## CaMgSiO4 olivine
r2SCAN results
volume: 12.1 Å³/atom
measured: volume 12.24 Å³/atom (diffraction)

## cubic Pr3Au3Bi4 (I-43d, No. 220)
HSE06 results
remark: 4f levels left out
computed band gap: 0.70 eV

## tetragonal Ba2ZnF6 (I4/mmm, No. 139)
r2SCAN results
shear modulus: 30 GPa
Young's modulus: 79 GPa

## orthorhombic GdTiO3
r2SCAN results
largest atomic moment: 6.80 μB
magnetisation: 1.19 T
lead of parallel spins over the best other order: -35 meV per magnetic atom
measured: saturation moment per atom 1.16 μB (at high field, magnetization)

## orthorhombic MoMnB3 (Cmcm, No. 63)
r2SCAN results
volume: 8.9 Å³/atom

## monoclinic Ag2NiO2 (C2/m, No. 12)
r2SCAN results
volume: 11.9 Å³/atom
measured: volume 11.82 Å³/atom (diffraction)

## tetragonal Ba4BiAsO (I4mm, No. 107)
a learned potential, Reuss's bound at 300 K, on a structure that the potential relaxed and DFT didn't results
Reuss bulk modulus at 300 K by a learned potential: 36.2 GPa

## rhombohedral Fe5Si3 (R-3m, No. 166)
r2SCAN results
volume: 10.4 Å³/atom
measured: Fe5Si3 (P63/mcm): volume 11.58 Å³/atom (diffraction)